DFT results

At the r²SCAN level, monoclinic Mn6CoIr2 intermetallic (#12) shows a largest atomic moment of 3.60 μB, a magnetisation of 0.00 T, a size of the spin polarisation at Fermi level of 0.00 % and a lead of parallel spins over the best other order of -228 meV per magnetic atom. According to r²SCAN, cubic Sc3ZrIr4BiSb3 (#215) has a theoretical band gap of 0.00 eV. At the r²SCAN level, tetragonal NaTiHg intermetallic (#129) shows a formation energy of 0.10 eV per atom. According to r²SCAN, orthorhombic W4CrFePtCu (#57) has a formation energy of 0.01 eV per atom. According to r²SCAN, tetragonal Mn2CuGa intermetallic (#123) has a largest atomic moment of 3.70 μB, a magnetisation of 0.00 T, a size of the spin polarisation at Fermi level of 0.00 % and a lead of parallel spins over the best other order of -84.6 meV per magnetic atom. At the BEEF-vdW level, orthorhombic Zn3SnSe5 (zinc tin selenide) (#20) (compare: mixture) shows a formation energy in BEEF-vdW of -0.587 eV per atom, a spread of the formation energy over BEEF-vdW's ensemble of 0.049 eV per atom, a spread of the energy above the mixture of its competing phases of 22 meV per atom and a share of the ensemble in which it lies below the mixture of its competing phases of 40 %. At the r2SCAN+rVV10 level, monoclinic Hf2S5 (hafnium sulfide) (#11) shows a density of 5.74 g/cm³, an energy above competing phases of 4 meV/atom and a cohesive energy of 5.67 eV/atom. According to r²SCAN, orthorhombic Hf2GeO2 (#63) has a net magnetic moment of 0.00 μB per atom. According to r²SCAN, the (100) facet of tetragonal Fe4NiPt2Ga intermetallic (#139) has a work function of 4.30 eV. At the r²SCAN level, orthorhombic TaSiN3 (#31) shows a net magnetic moment of 0.00 μB per atom. At the r2SCAN+rVV10 level, orthorhombic Mo5NiP2 (molybdenum nickel phosphide) (#69) shows a net magnetic moment of 0.00 μB per atom. At the rev-vdW-DF2 level, monoclinic Bi4PoTe4Se (#12) shows a volume of 34.3 Å³ per atom. At the r²SCAN level, hexagonal Tc4Os3Al intermetallic (#187) shows a volume of 14.1 Å³ per atom. At the r²SCAN level, cubic indium monoxide (#225) (without spin polarization) shows a theoretical band gap of 0.00 eV. According to diffusion Monte Carlo on cohesion (with LDA's fixed nodes), orthorhombic Li4AsN3 (#73) has a cohesive energy by diffusion Monte Carlo of 3.58 eV per atom. At the r²SCAN level, monoclinic Fe7Al intermetallic (#12) shows a density of 7.31 g/cm³, an energy above competing phases of -1 meV/atom, a cohesive energy of 4.64 eV/atom and a states at Fermi level of 0.45 per eV per atom. According to r2SCAN+rVV10, the (107) surface of Ba3Mn2As2Te2 (I4/mmm) has a surface energy of 0.63 J/m². According to r²SCAN, CoPd4Ga3 (Pbam) has a volume of 14.2 Å³ per atom. According to r2SCAN+rVV10, the (10-13) facet of hexagonal FrHgSb (francium mercury antimonide) (#194) has a surface energy of 0.43 J/m². At the r²SCAN level, tetragonal Zr6AlGe (zirconium aluminum germanide) (#77) shows a volume of 21.5 Å³ per atom. At the r²SCAN level, monoclinic GeSi2O2 (#4) shows a formation energy of -1.74 eV per atom. According to r²SCAN, the (11-2) facet of monoclinic Ba2Cu5O10 (barium copper oxide) (#10) has a surface energy of 0.29 J/m². At the r2SCAN+rVV10 level, tetragonal SiS2 (I-42d) shows a volume of 21.7 Å³ per atom. In the lab, it shows a volume of 21.34 Å³/atom (diffraction). According to r²SCAN, rhombohedral HfW4N5 (hafnium tungsten nitride) (#166) has a density of 15.66 g/cm³, an energy above competing phases of 577 meV/atom, a cohesive energy of 6.50 eV/atom and a states at Fermi level of 0.43 per eV per atom.